First-principles data

At the r2SCAN level, Mg7Pd2Ga2 intermetallic (space group C2/m) shows a volume of 18.4 Å³/atom.
According to r2SCAN+rVV10, Ba2BiSb2 (space group Immm) has a volume of 36.6 Å³/atom. When Ba2BiSb2 (Immm) is measured, the volume is 36.55 Å³/atom (293 K, diffraction).
According to r2SCAN+rVV10, the vanadium telluride VTe (space group P4/nmm) has a volume of 25.4 Å³/atom. In experiments on VTe (P63/mmc), the volume is 20.61 Å³/atom (diffraction).
At the r2SCANh level, the rubidium indium oxide RbIn3O5 (space group Pnma) shows a volume of 15.1 Å³/atom.
At the r2SCAN level, Au2InGa intermetallic (space group Pmmn) shows a volume of 20.4 Å³/atom.
At the r2SCAN level, HgInPSe (space group R3m) shows a volume of 27.4 Å³/atom.
At the r2SCAN+rVV10 level, the lithium titanium oxide LiTiO2 (space group I4_1/amd) shows a volume of 8.6 Å³/atom.
According to r2SCAN+rVV10, the yttrium copper silicide Y3Cu4Si4 (space group Immm) has a volume of 16.6 Å³/atom.
At the r2SCAN level, ZnInCl3 (space group P1) shows a volume of 28.3 Å³/atom.
At the r2SCAN level, the tantalum molybdenum carbide Ta2Mo2C3 (space group C2/m) shows a volume of 11.9 Å³/atom.
At the r2SCAN+rVV10 level, the barium thorium sulfide BaTh2S5 (space group P2_1/c) shows a volume of 24.9 Å³/atom.
According to r2SCAN, the lanthanum palladium aluminum germanide La2PdAl4Ge2 (space group I4/mmm) has a volume of 21.0 Å³/atom.
At the r2SCAN level, the barium copper oxide Ba3Cu2O5 (space group Immm) shows a volume of 16.2 Å³/atom.
At the r2SCAN level, half-Heusler FeNiSb shows a volume of 16.5 Å³/atom.
According to r2SCAN, MnCu5 intermetallic (space group C2/m) has a volume of 12.0 Å³/atom.
According to r2SCAN+U, the lithium nickel vanadium oxide LiNiVO4 (space group P4_122) has a volume of 9.8 Å³/atom.
At the rev-vdW-DF2 level, RbSr(CO3)F (space group P-6m2) shows a volume of 16.6 Å³/atom. In experiments on RbSr(CO3)F (P-6m2), the volume is 16.65 Å³/atom (293 K, diffraction).
According to r2SCAN+rVV10, the lithium tin sulfide Li2Sn2S3 (space group P-1) has a volume of 23.6 Å³/atom.
According to HSE06, the copper magnesium indium telluride CuMgInTe3 (space group Cc) has a volume of 31.7 Å³/atom.
According to r2SCAN, Li11TiBi5 intermetallic (space group Cm) has a volume of 21.8 Å³/atom.
At the r2SCAN level, SrZnOSe (space group P63mc) shows a volume of 20.7 Å³/atom.
At the HSE06 level, the rubidium lutetium beryllium fluoride RbLuBeF6 (space group P2_1/m) shows a volume of 13.7 Å³/atom.
At the r2SCAN+rVV10 level, Al2SbAs (space group P-4m2) shows a volume of 25.8 Å³/atom.
At the r2SCAN level, Lu2Cu2In intermetallic (space group P4/mbm) shows a volume of 19.7 Å³/atom.
According to r2SCAN, UHf4C5 (space group R-3m) has a volume of 13.1 Å³/atom.
At the r2SCAN+rVV10 level, Gd4O4Se3 (space group Amm2) shows a volume of 18.4 Å³/atom.
At the r2SCAN+U level, Co2P5O15 (space group P2/c) shows a volume of 12.1 Å³/atom.
At the r2SCAN+rVV10 level, the magnesium zinc sulfide MgZnS2 (space group Pna2_1) shows a volume of 20.9 Å³/atom.
According to r2SCAN+U, Ba2CaCoNb2F14 (space group C2/c) has a volume of 14.5 Å³/atom.
At the r2SCAN level, the vanadium selenide VSe (space group P6_3/mmc) shows a volume of 18.4 Å³/atom. When it is measured, the volume is 16.59 Å³/atom (diffraction).
According to rev-vdW-DF2, the cesium copper oxide Cs2CuO2 (space group I4/mmm) has a volume of 25.6 Å³/atom. In the lab, it shows a volume of 23.03 Å³/atom (diffraction).
At the PBEsol level, B2 CoAl (space group Pm-3m) shows a volume of 11.2 Å³/atom.